## trigonal Sn7Ge7Si2 (space group P3m1), -3% (10-10) biaxial strain
PET-MAD-S 1.6 (machine-learned potential) results
V/N: 26.8 A^3/atom

## monoclinic CdMnTe2 (space group Cm), -1% (001) biaxial strain
r2SCAN results
V/N: 33.0 A^3/atom

## monoclinic CaAu2GeS2Se2 (space group C2), -2.4% (100) biaxial strain
rev-vdW-DF2 results
V/N: 24.3 A^3/atom

## orthorhombic KAgO2 (space group Cmcm)
r2SCAN results
V/N: 18.6 A^3/atom

## cubic V3Pt (space group Pm-3m)
SevenNet-l3i5 (machine-learned potential) results
V/N: 14.1 A^3/atom
expt.: volume 15.04 Å³/atom (diffraction)

## YZnGa (space group P-6m2)
r2SCAN results
V/N: 20.0 A^3/atom

## tetragonal Pd8Te (space group I4/mmm), uniaxial strain ε = +1.5% along [110]
PBEsol results
V/N: 15.2 A^3/atom

## orthorhombic HfCoGe (space group Pnma), uniaxial strain ε = +1% along [010]
BEEF-vdW results
V/N: 15.3 A^3/atom

## hexagonal Nb4GaC2As (space group P-6m2)
PBEsol results
V/N: 14.1 A^3/atom

## trigonal In3Al2BP6 (space group P3m1), at 4.5 GPa
r2SCAN results
V/N: 20.5 A^3/atom

## tetragonal CoCuO4 (space group I41md), at 4 GPa
PBEsol results
V/N: 8.8 A^3/atom

## monoclinic TaNb2Mo8 (space group C2/m), -1% (001) biaxial strain
PBEsol results
V/N: 15.7 A^3/atom

## cubic HfAgCuAl (space group F-43m)
LDA results
V/N: 15.5 A^3/atom

## tetragonal MgZr2ScRu2 (space group I4/mmm)
r2SCAN results
V/N: 19.0 A^3/atom

## EuCoZn3 (space group Pm-3m), at 15 GPa
PBEsol results
V/N: 16.3 A^3/atom

## C5H13O3P (space group P21/c), at 1 GPa
HSE06+D3 results
V/N: 8.3 A^3/atom
expt.: C5H13O3P (P21/c) at ambient pressure: volume 8.98 Å³/atom (100 K, diffraction)

## Cu2GaAlO4 (space group P-3m1), +0.8% biaxial strain in the (0001) plane
r2SCAN results
V/N: 10.6 A^3/atom

## tetragonal CsAu2P (space group I41/amd)
PBEsol results
V/N: 35.3 A^3/atom

## orthorhombic LuCo2In (space group Pmma)
PET-OMat-S (machine-learned potential) results
V/N: 17.3 A^3/atom

## orthorhombic ZrNiGe (space group Pnma), uniaxial strain ε = +2% along [010]
r2SCAN results
V/N: 15.7 A^3/atom

## tetragonal TiV5Cr2 (space group I4/mmm)
HSE06 results
V/N: 12.9 A^3/atom

## tetragonal Rb2TiBrCl5 (space group I4mm), uniaxial strain ε = +0.75% along [110]
PET-OMat-S (machine-learned potential) results
V/N: 31.0 A^3/atom

## Rb2Sc2P2S (space group I4/mmm)
PET-MAD-S 1.6 (machine-learned potential) results
V/N: 28.3 A^3/atom

## monoclinic Hf2PtS2Se4 (space group Cm)
r2SCAN+D3(BJ) results
V/N: 23.2 A^3/atom